How well do first-principles methods describe BaFe4O7 (P63/m)?

### Volume
| source | value | notes |
|---|---|---|
| r2SCAN | 13.12 Å³/atom | calculated |
| r2SCAN+U | 13.31 Å³/atom | calculated |
| expt. | 13.27 Å³/atom | diffraction |